Calculated properties

Compound	Symmetry	Case	Method	Formation energy from the elements [eV atom⁻¹]	experiment
Au2PtCs4	I-42d, no. 122	-	r2SCAN	-0.2	-
Mn5Fe4Al3	C2/m	-	r2SCAN	-0.1	-
TlTaSI4	C2	-	r2SCAN+rVV10	-0.7	-
MnLi2N2	I-4, no. 82	-	r2SCAN+rVV10	-0.5	-
Bi2SCl	R-3m	-	r2SCAN+rVV10	-0.6	-
Ba3ZnON2	P4/mmm	-	r2SCAN	-1.2	-
Ti2FeCoO6	R3, no. 146	-	PBE	-2.2	-
zinc-blende CdS	F-43m	-	r2SCANh	-0.8	formation enthalpy -148 kJ/mol (give or take 0.022, at 298 K, by oxide melt solution calorimetry)
Sr7Ti2O6(P2)(PO4)2	C2/m	no spin	r2SCAN+U	-2.9	-
HfTeSe	P3m1	-	r2SCAN+D4	-1.3	-
Fe2Ca6Li2N5	C2/m, no. 12	-	r2SCAN	-0.7	-
La2Cd2(CN2)5	C2/m	-	r2SCAN	-0.5	-
SrGaGe	P63/mmc	-	r2SCAN	-0.6	-
CrBiF8	C2/c, no. 15	-	r2SCAN+U	-2.4	-
AuCsBrCl2	P4/mmm, no. 123	-	r2SCAN+rVV10	-1.2	-
CrAt3	R-3, no. 148	-	r2SCAN+rVV10	-0.4	-
NdNbO4 (neodymium niobate)	Cmc21, no. 36	-	r2SCAN+rVV10	-3.4	-
Mn3As2	P-4m2, no. 115	-	r2SCAN	-0.4	-
LaRhSn2	Cmcm	-	PBE	-0.8	-
NbKrBr5	P-1, no. 2	NSP calculation	r2SCAN+rVV10	-0.9	-
Ca2ScAlO5	Cc	-	r2SCAN	-3.4	-
CsS	Immm, no. 71	-	PBE	-1.0	-
LiMnO2	P21/c	-	r2SCAN+U+rVV10	-2.1	LiMnO2 (Pmmn): formation enthalpy -839.4 kJ/mol (powder, 300 K)
Ac2NiCoO6	R-3	-	HSE06	-2.4	-
ZnCa2Li3N3	P-6m2, no. 187	-	r2SCAN	-0.5	-
Cs2SeCl6	Fm-3m	-	PBE	-1.2	-
Ta3SiC	Cmcm, no. 63	-	r2SCAN	-0.7	-
W2Ta3Si3B	P63/mcm, no. 193	-	r2SCAN	-0.5	-
Ag4GeS4	I-4, no. 82	-	PBE	-0.2	Ag4GeS4 (phase not stated): formation enthalpy -235 kJ/mol, or -0.271 eV/atom (298 K, EMF)
PbSe (lead selenide)	R3m, no. 160	-	r2SCAN+rVV10	-0.5	PbSe (Fm-3m): formation enthalpy -24.6 kcal/mol, or -0.533 eV/atom (298 K)
PtEu2AsCl	R3m, no. 160	-	r2SCAN	-1.7	-
Ga2Ru2Ac	I4/mmm, no. 139	-	r2SCAN	-0.5	-